DFT results

Compound  Space group  System  Functional  Volume [Å³ per atom]  measured
α-AlAgO2  -  +2.4% equibiaxial strain in (10-10)  B1WC  11.2  unstrained AlAgO2 (P63/mmc): volume = 11.09 Å³/atom (diffraction)
ordered AgGaS0.5Te1.5  P3m1, No. 156  -  HSE06+D3(BJ)  25.2  -